DFT results

crystal  space group  system  method  remark  result  expt.
Ti3TaSn2  P-3m1  -  revTPSS  -  density of states within about 0.2 eV of the Fermi energy 0.746 states/eV per atom  -
In$_{2}$Ga$_{3}$AlAs$_{6}$  C222, no. 21  -1.5% equibiaxial strain in (001)  PET-MAD-S 1.6 (machine-learned potential)  -  E(ε) − E(0) 3.215 meV/atom; direction-averaged in-plane stress σ$_{ip}$ (positive for tension) -1.415 GPa  -
Ba$_{2}$PH  P4/nmm, no. 129  -  DFT-PBEsol  -  formation enthalpy -0.84 eV atom⁻¹  -
CI2Se4  Pna21  -  r²SCAN+D3(BJ)  doubtful: it relaxed to a cell whose proportions differ from the given one's by over 8%  average volume per atom 30.2 Å³ per atom  -
Sc2CO  R-3m  -  MACE-MPA-0 (machine-learned potential)  -  formation enthalpy -1.83 eV atom⁻¹  -
Hf2TiWC4  C2/m  -  DFT-r2SCAN  -  crystallographic density D$_{x}$ 11.75 g/cm^3; average nearest-neighbor distance 2.213 angstrom; a-axis lattice constant 10.52 angstrom; b lattice parameter 3.168 angstrom; lattice parameter c 5.484 angstrom; angle between the a and c axes of the conventional cell 100.2 degrees  -
PtZn$_{7}$  Fm-3m, no. 225  -  SevenNet-0 (machine-learned potential)  -  lowest zone-center optical phonon frequency (negative if imaginary) 49.90 cm^-1  -
MnFe$_{4}$Co$_{15}$  P4/mmm, no. 123  -  PBEsol+DMFT  -  largest lasting magnetic moment of any d shell in the paramagnetic regime 2.954 μB; largest unscreened (instantaneous) d-shell local moment 3.305 μB  -
RbGaBr$_{6}$  P1, no. 1  -  DFT-PBEsol  -  lowest zone-center optical phonon frequency (negative if imaginary) 17.60 cm^-1  -
Sc$_{4}$CoNi$_{3}$Ga$_{8}$  Cm, no. 8  -  DFT-PBEsol  -  calculated band gap 0.00 eV  -
Na$_{4}$GaCl$_{5}$  C2/m, no. 12  -1% equibiaxial strain in (001)  DFT-r2SCAN  -  average volume per atom 22.7 Å³ per atom  -
S  P2$_{1}$/c, no. 14  3 GPa  HSE06+D3  -  longest S–X distance (X = first-shell neighbor) 2.051 angstrom; relative change in volume ΔV/V$_{0}$ -21.15 %  -
GaSnBi  I4mm  -  DFT-PBEsol  without LO-TO splitting  highest-frequency Γ mode without LO–TO splitting 116 cm^-1  -
YbFCl  P4/nmm  -  HSE06+BSE  -  spectral reflectance at 589 nm 9.328 %; refractive index at 589 nm 1.879  -
Cd$_{2}$SiO$_{4}$  I4/mmm, no. 139  constrained to the Ca$_{2}$SiO$_{4}$ lattice  DFT-r2SCAN  -  elastic stiffness coefficient c$_{33}$ 297.6 GPa; elastic stiffness coefficient c$_{44}$ 79.44 GPa; VRH Poisson's ratio 0.322; longitudinal wave velocity of the polycrystalline aggregate 6.457 km s⁻¹; isotropic aggregate V$_{S}$ 3.310 km s⁻¹; θ$_{D}$ from elastic constants 501.9 K  -
C$_{12}$H$_{4}$I$_{4}$Se$_{2}$S$_{4}$  P-1, no. 2  -  r²SCAN+D3(BJ)  -  crystallographic density D$_{x}$ 3.402 g/cm^3; average nearest-neighbor distance 1.496 angstrom; a-axis lattice constant 7.426 angstrom; b lattice parameter 8.375 angstrom; lattice parameter c 8.898 angstrom; mean radius of the first coordination shell around the selenium site 1.880 angstrom  -
Lu$_{8}$AsP$_{3}$Sb$_{4}$  I4/mmm, no. 139  -  PET-OMat-S (machine-learned potential)  -  elastic stiffness coefficient c$_{44}$ 30.88 GPa; VRH Poisson's ratio 0.243; longitudinal wave velocity of the polycrystalline aggregate 3.942 km s⁻¹; isotropic aggregate V$_{S}$ 2.298 km s⁻¹; θ$_{D}$ from elastic constants 259.1 K  -
LiCdAlTe$_{3}$  Cm, no. 8  -  PET-MAD-S 1.6 (machine-learned potential)  -  G$_{VRH}$ 13.94 GPa; VRH Young's modulus 36.32 GPa; VRH Poisson's ratio 0.302; longitudinal wave velocity of the polycrystalline aggregate 3.253 km s⁻¹; isotropic aggregate V$_{S}$ 1.732 km s⁻¹; θ$_{D}$ from elastic constants 182.4 K  -
HgZn$_{4}$S$_{2}$Te$_{3}$  R3m, no. 160  +1% (0001) biaxial strain, out-of-plane dimension fixed  DFT-PBEsol  -  calculated band gap 0.00 eV  -
Y$_{5}$Nb$_{2}$O$_{12}$  C2/m, no. 12  -2% equibiaxial strain in (001)  DFT-r2SCAN  -  a-axis lattice constant 12.10 angstrom; b lattice parameter 5.745 angstrom; lattice parameter c 7.485 angstrom; crystallographic density D$_{x}$ 5.488 g/cm^3; average nearest-neighbor distance 2.113 angstrom; shortest Y–neighbor distance in the first coordination shell 2.257 angstrom  -
Hf$_{3}$TiC$_{2}$Se$_{2}$  P-3m1, no. 164  -  DFT-PBEsol  -  formation enthalpy -1.24 eV atom⁻¹  -
Fe$_{3}$Ni$_{2}$  P-3m1, no. 164  constrained to the Al$_{3}$Ni$_{2}$ lattice  DFT-r2SCAN  -  magnetic moment per atom 2.13 Bohr magnetons per atom  unstrained Fe0.6Ni0.4 (alloy, Fm-3m): saturation moment per atom = 1.8 μB (experimental value quoted from Swartzendruber et al.)
ZrAuIn  P-42m, no. 111  -  DFT-r2SCAN  -  formation enthalpy -0.37 eV atom⁻¹  -
Ti3NbMn4  Fmmm  -  DFT-r2SCAN  -  formation enthalpy -0.06 eV atom⁻¹  -